Relaxed structures from a DFT study of interstitial Al in ZnSe (F-43m)

They can include metastable forms and reference structures, such as a clean host or a free molecule. Learned potentials proposed many of the starting structures, and made any amorphous part.

A periodic cell (AlSe27Zn27, atomic moments summing to 0.6 μB), relaxed in r2SCAN with forces of up to 0.10 eV/Å left:
55
Lattice="-8.4998 0 8.4998 0 8.4998 8.4998 -8.4998 8.4998 0" pbc="T T T"
Zn -0.098 2.875 2.779
Zn -2.963 5.732 2.818
Se -4.327 4.269 4.2
Se -7.16 7.13 4.179
Se -10 9.952 4.2
Zn -2.914 2.878 5.618
Zn -5.708 5.731 5.566
Zn -0.095 5.698 5.615
Zn -2.95 8.524 5.579
Zn -8.542 8.597 5.578
Zn -5.809 11.342 5.61
Al -11.146 5.417 5.881
Se -7.09 4.288 6.976
Se -4.327 7.114 7.026
Se -12.827 9.952 7.033
Se -9.99 12.768 7.041
Se -9.966 7.295 7.062
Se -7.151 9.921 7.063
Zn -9.773 4.023 7.256
Zn -5.752 2.874 8.435
Zn -2.918 5.699 8.434
Zn -8.53 5.832 8.498
Zn -5.74 8.503 8.46
Zn -11.45 8.594 8.489
Zn -8.581 11.355 8.452
Zn -5.838 14.233 8.507
Zn -3.096 11.288 8.558
Se -9.996 15.614 9.844
Se -10.054 4.287 9.937
Se -12.852 7.128 9.867
Se -7.079 7.081 9.949
Se -9.966 9.918 9.881
Se -15.673 9.969 9.858
Se -7.151 12.73 9.879
Se -12.831 12.775 9.855
Se -4.341 9.818 9.975
Zn -11.421 11.341 11.221
Zn -8.522 14.236 11.194
Zn -8.566 8.502 11.29
Zn -14.254 8.56 11.275
Zn -5.726 11.347 11.303
Zn -14.152 14.164 11.378
Zn -11.372 16.927 11.385
Se -9.912 12.746 12.507
Se -10.002 7.114 12.702
Se -7.053 9.817 12.69
Se -12.841 9.974 12.689
Se -15.675 12.775 12.698
Se -12.626 15.4 12.903
Zn -8.47 11.292 13.932
Zn -14.142 16.926 14.16
Se -10.013 9.903 15.512
Se -15.686 15.615 15.534
Se -13.02 12.746 15.618
Zn -8.581 8.55 16.95
